Simulation summary

Within r²SCAN, BaY2F8 (space group No. 12) is found to have a B_0 of 89 GPa.
Within GGA-PBEsol, the (010) surface of Mo2IrB2 (space group No. 58) is found to have a work function φ of 5.26 eV.
Within r²SCAN, Sc2AgGe2 (space group No. 127) is found to have a B_0 of 97 GPa.
La2Ni2Ge (space group No. 71) (compare: mixture) was studied in RPBE, where its RPBE equilibrium volume equals 21.18 A^3/atom and its energy of formation E_f at the RPBE level equals -0.533 eV per atom.
In the lab, ZrAl3 (I4/mmm) shows a formation enthalpy of -206.4 kJ/mol, or -0.5348 eV/atom (D023 tetragonal (tI16), 298 K, solution calorimetry in liquid Al). D023 ZrAl3 (space group No. 139) was studied in r²SCAN, where its E_form equals -0.53 eV per atom.
Mg2NbN3 (space group No. 15) was studied in r²SCAN, where its formation energy E_f of the most favorable swap defect between two different elements equals 1.11 eV.
The (10-1) surface of Sb4As3Te (space group Pm) was studied in r²SCAN+rVV10, where its surface energy equals 0.30 J/m^2.
BiTeSe4 (space group No. 10) was studied in r²SCAN+rVV10, harmonic, where its frequency of the lowest-lying optic mode at the Brillouin-zone centre (r²SCAN, imaginary taken as negative) equals 43 cm⁻¹, its r2SCAN frequency of the highest-lying Γ phonon before the LO-TO correction equals 215 cm⁻¹, its r2SCAN frequency of the softest cell-doubling mode (imaginary shown as negative) equals 14 cm⁻¹, its r2SCAN imaginary soft-mode frequency (most negative value, 0 if none) equals 0 cm⁻¹, its maximum phonon frequency (r2SCAN) equals 216 cm⁻¹ and its r²SCAN mean phonon frequency equals 105 cm⁻¹.
zuktamrurite (FeP2) (start: r²SCAN) was studied in G0W0 from r²SCAN, where its minimum direct G0W0 band gap (r2SCAN starting point) equals 0.93 eV.
Hg3Cd8CrTe12 (space group No. 1) was studied in HSE, where its calculated electronic band gap equals 0.96 eV.
The (210) surface of ZrIrSi (space group No. 62) was studied in the study of adsorption in HSE06+D4 (starting from r²SCAN's structures), where its hydrogen adsorption energy E_ads at the HSE06-D4 level equals -0.889 eV.
Within r²SCAN+rVV10, CsPd2In9 (space group No. 191) is found to have an E_form of -0.33 eV per atom.
Within HSE, TbSeI (space group No. 59) (remark: 4f levels left out) is found to have a calculated smallest direct gap of 2.95 eV and a calculated band gap in the presence of spin-orbit coupling of 2.74 eV.
Within r²SCAN, Li6Ba2Mg (space group C2/m) is found to have a magnetic moment per atom of 0.00 Bohr magnetons per atom.
Within r²SCAN+rVV10, the (121) surface of Ag2GaAlTe4 (space group No. 82) is found to have a surface energy of 0.52 J/m^2.
The (111) surface of CaLa2PtO6 (space group No. 14) was studied in r²SCAN+rVV10, where its E_vac − E_VBM equals 5.04 eV.